Crystal  Space group  Case  Functional  Remark  Result  observed
tantalum diantimonide  C2/m  -  WC  -  volume 22.6 Å³ per atom  -
ordered Ga0.5Al0.5N  P3m1  -  DFT-LDA  -  volume 10.7 Å³ per atom  -
ordered Cs0.5Rb0.5Br  P4/mmm  SL with (m, n) = (4, 4)  DFT (PBE)  -  volume 39.6 Å³ per atom  -
LaCuSn intermetallic  P63/mmc  -  SevenNet-0 (machine-learned potential)  -  volume 25.3 Å³ per atom  -
YNiIr intermetallic  Pma2  SL with (m, n) = (2, 2)  DFT (PBEsol)  -  volume 16.1 Å³ per atom  -
Pb2Sn2S2TeSe  Pm  SL with (m, n) = (2, 2)  PET-MAD-S 1.6 (machine-learned potential)  -  formation energy -0.50 eV per atom  -
FeNiSeTe  P3m1  SL with (m, n) = (1, 1)  PET-OMat-S (machine-learned potential)  -  shear modulus (Hill average) 13.02 GPa; Young's modulus (Hill average) 36.83 GPa; highest zone-centre vibration of the computed cell 161.4 cm⁻¹  -
SnS2  -  sheet, two layers, parallel, S over Sn  DFT-LDA  -  electron affinity 5.67 eV  -
Cs2Pb2Br3Cl3  R-3m  SL with (m, n) = (1, 1)  PBE+D3(BJ)  doubtful: it includes the strain energy of another functional's geometry  formation energy -1.57 eV per atom  -
gallium antimonide  -  -  r2SCAN meta-GGA  -  shear modulus (Hill average) 34.80 GPa; Young's modulus (Hill average) 85.82 GPa; elastic constant C11 86.68 GPa; elastic constant C12 37.02 GPa; elastic constant C44 43.64 GPa; Poisson's ratio (Hill average) 0.233  shear modulus = 35.4 GPa (zincblende, isotropic polycrystal average), Young's modulus = 88 GPa (zincblende, isotropic polycrystal average), C11 = 88 GPa, C12 = 40.2 GPa (zincblende, 300 K), C44 = 44.4 GPa, Poisson's ratio = 0.248 (isotropic average of measured elastic constants)
ordered GaSe0.5S0.5  -  freestanding sheet, bilayer, 180° twist, S above a hollow site  DFT-LDA  doubtful  electron affinity 3.92 eV  -
nickel gallium germanide Ni6GaGe  P4/mmm  SL with (m, n) = (1, 1)  DFT (PBE)  -  volume 11.5 Å³ per atom  -